orthorhombic Bi₂WO₆ (space group Pca2₁) | MS2 | lattice constant a 5.462 Å | lattice constant b 16.514 Å | lattice constant c 5.471 Å; vs experiment: a = 5.441, b = 16.44, c = 5.47 Å (298 K, powder XRD, on the paper's own axes)